DFT results

Q: What does GGA-PBEsol give for Ir3Al3Si in R-3m (constrained to the Co3Al3Si lattice)?
A: The DOS within ~0.2 eV of E_F is 0.357 states/eV per atom, the G_Hill is 153.6 GPa, the Young's modulus E in the Hill approximation is 411.1 GPa, the single-crystal elastic constant C11 is 683.6 GPa, the single-crystal elastic constant C12 is 340.7 GPa and the single-crystal elastic constant C13 is 275.1 GPa.

Q: What does optB88-vdW give for HfZr2VTe8 in P2/m?
A: The DOS within ~0.4 eV of E_F is 0.467 states/eV per atom, the spin polarization near E_F is 42.04 % and the max. atomic spin moment m_s is 1.570 μ_B.

Q: What does sX-LDA give for NaAg3C4N4S4 in P1?
A: The computed E_g is 3.70 eV.

Task: estimate the SOGGA11 result for MnGe2SeTe2 in I4/mmm (remark: not the ground state; doubtful: it includes the strain energy of another functional's geometry).
Answer: formation energy per atom -0.29 eV per atom

Task: estimate the GGA-PBEsol result for Mg5Hg2Se3Te4 in R3m.
Answer: formation energy per atom -0.75 eV per atom

Task: estimate the rVV10 result for C14H12Cl6Si2 in P-1 (biaxially strained by +1% in the (001) plane).
Answer: ΔE vs. the undeformed cell -0.059 meV per atom and avg. in-plane stress (+ = tension) 0.171 GPa

Task: estimate the r²SCAN result for Ti4Mo in I4/m.
Answer: lattice parameter a 7.247 Å, lattice parameter c 3.205 Å, density 5.670 g/cm^3, average nearest-neighbor distance 2.664 Å, shortest center-to-vertex distance in the Mo coordination polyhedron 2.664 Å and largest Mo–ligand distance in the first coordination shell 2.664 Å

Q: What does sX-LDA give for orthorhombic barium disilicide (pressurized to 4 GPa)?
A: The computed min. direct gap is 0.950 eV.
In the lab, BaSi2 (Pnma) shows a smallest direct gap of 1.39 eV (film, 500 nm, 295 K, direct absorption edge from photocurrent spectrum).